Simulation summary

Calculations on W₅B₂₁ (space group P6₃/m) with r2SCAN+D3 yield an average volume per atom of 8.4 Å³/atom. With DFT (r2SCAN), we obtain for C (space group Fd-3m) an average volume per atom of 5.6 Å³/atom. Experimentally, it has a volume of 5.67 Å³/atom (303 K, diffraction). With revTPSS, we obtain for thiospinel V₂CuS₄ an average volume per atom of 16.8 Å³/atom. With BEEF-vdW, we obtain for zircon-type YAsO₄ an average volume per atom of 13.6 Å³/atom. In experiments on it, the volume is 12.40 Å³/atom (diffraction). With vdW-DF2, we obtain for ZrCuRbS₃ (space group Cmcm) an average volume per atom of 24.4 Å³/atom. With DFT-PBE, we obtain for wolframite-type MoMnO₄ an average volume per atom of 11.3 Å³/atom. Experiment gives MoMnO4 (C2/m) a volume of 14.23 Å³/atom (diffraction). Calculations on Zn₂Ca (space group Imma) with HSE06+D3 yield an average volume per atom of 20.1 Å³/atom. Calculations on tetragonal Ni₃P with RPBE yield an average volume per atom of 11.2 Å³/atom. Measurements on it find a volume of 10.98 Å³/atom (diffraction). Calculations on LaSbS2Br2 (space group P21/c) with DFT-PBE yield an average volume per atom of 30.9 Å³/atom. When LaSbS2Br2 (P21/c) is measured, the volume is 28.48 Å³/atom (diffraction). With DFT-PBE, we obtain for Au₃Hf (space group Pmmn) an average volume per atom of 18.4 Å³/atom. With optB86b-vdW, we obtain for brunogeierite (Fe₂GeO₄) an average volume per atom of 10.6 Å³/atom. In the lab, Fe2GeO4 (Fd-3m) shows a volume of 10.63 Å³/atom (diffraction). With DFT (r2SCAN), we obtain for scheelite-type MoBaO₄ an average volume per atom of 16.9 Å³/atom. Measurements on it find a volume of 16.67 Å³/atom (298 K, diffraction). Calculations on calomel (HgCl) with rev-vdW-DF2 yield an average volume per atom of 27.9 Å³/atom. When it is measured, the volume is 27.35 Å³/atom (diffraction). Calculations on NiGd (space group Cmcm) with LAK yield an average volume per atom of 21.8 Å³/atom. In experiments on it, the volume is 20.66 Å³/atom (diffraction). Calculations on zircon-type LuVO4 (space group I41/amd) with AM05 yield an average volume per atom of 12.8 Å³/atom. Experiment gives it a volume of 12.80 Å³/atom (298 K, diffraction). Calculations on D023 Al₃Zr with DFT (LDA) yield an average volume per atom of 16.6 Å³/atom. Experiment gives Al3Zr (I4/mmm) a volume of 17.26 Å³/atom (diffraction). With DFT-PBEsol, we obtain for Nd₁₀OSe₁₄ (space group I4₁/acd) an average volume per atom of 24.7 Å³/atom. In the lab, Nd10OSe14 (I41/acd) shows a volume of 25.10 Å³/atom (293 K, diffraction). Calculations on alpha-BeH2 (space group Ibam) with HSE06+D3 yield an average volume per atom of 7.2 Å³/atom. Measurements on it find a volume of 8.09 Å³/atom (diffraction). With MS2, we obtain for monoclinic WO₃ (space group P2₁/c) an average volume per atom of 13.6 Å³/atom. When it is measured, the volume is 13.22 Å³/atom (diffraction). With HSE06+D3, we obtain for double perovskite FeNaCs₂Cl₆ (space group Fm-3m) an average volume per atom of 26.9 Å³/atom. In the lab, it shows a volume of 27.64 Å³/atom (300 K, diffraction). With MS2, we obtain for AuRbI₃ (space group C2/m) an average volume per atom of 40.7 Å³/atom. Measurements on AuRbI3 (C2/m) find a volume of 40.85 Å³/atom (295 K, diffraction). With LAK, we obtain for CdCl2-type NiCl2 (space group R-3m) an average volume per atom of 20.9 Å³/atom. Experimentally, NiCl2 (R-3m) has a volume of 20.31 Å³/atom (diffraction). Calculations on monoclinic Ga₂Se₃ with rev-vdW-DF2 yield an average volume per atom of 25.1 Å³/atom. When it is measured, the volume is 24.56 Å³/atom (diffraction). With PBE0, we obtain for tetragonal Cd₃P₂ an average volume per atom of 23.9 Å³/atom. In experiments on Cd3P2 (Pn-3m), the volume is 22.25 Å³/atom (diffraction). With PBE+D3, we obtain for Ba₆Al₄B₁₄O₃₃ (space group P-1) an average volume per atom of 12.6 Å³/atom. In the lab, Ba6Al4B14O33 (P-1) shows a volume of 12.44 Å³/atom (290 K, diffraction). Calculations on filled skutterudite Fe₄PrP₁₂ with vdW-DF2 yield an average volume per atom of 15.5 Å³/atom. Experimentally, it has a volume of 14.03 Å³/atom (diffraction). With vdW-DF3-opt2, we obtain for ReCl₃ (space group R-3m) an average volume per atom of 25.3 Å³/atom. In experiments on it, the volume is 26.13 Å³/atom (diffraction). With hybrid DFT (HSE06), we obtain for KB6 (space group Pm-3m) an average volume per atom of 10.6 Å³/atom. With PET-MAD (a learned potential that was trained on r2SCAN), at its own relaxed structure and not DFT's, we obtain for LiNO₃ (space group R-3c) an average volume per atom of 9.5 Å³/atom. Calculations on LiBa4Ga5Se12 (space group P-421c) with LAK yield an average volume per atom of 29.2 Å³/atom. In experiments on LiBa4Ga5Se12 (P-421c), the volume is 27.35 Å³/atom (93 K, diffraction). With r2SCAN0, we obtain for LaB₆ (space group Pm-3m) an average volume per atom of 10.1 Å³/atom. Experiment gives LaB6 (Pm-3m) a volume of 10.26 Å³/atom (diffraction). Calculations on Rh2FeSn (space group I4/mmm) with DFT (r2SCAN) yield an average volume per atom of 14.9 Å³/atom.